First-principles data

Ga$_2$O$_3$ (space group #160) | MS2 | theoretical band gap: 2.09 eV [observed: Ga2O3 (C2/m): band gap = 4.98 eV]
ordered MoSe$_{1.5}$Te$_{0.5}$ (space group #44), -3% (010) biaxial strain | LDA | theoretical band gap: 0.52 eV [observed: MoSe1.5Te0.5 (alloy, P63/mmc): optical gap = 1.42 eV (1 layer, photoluminescence peak)]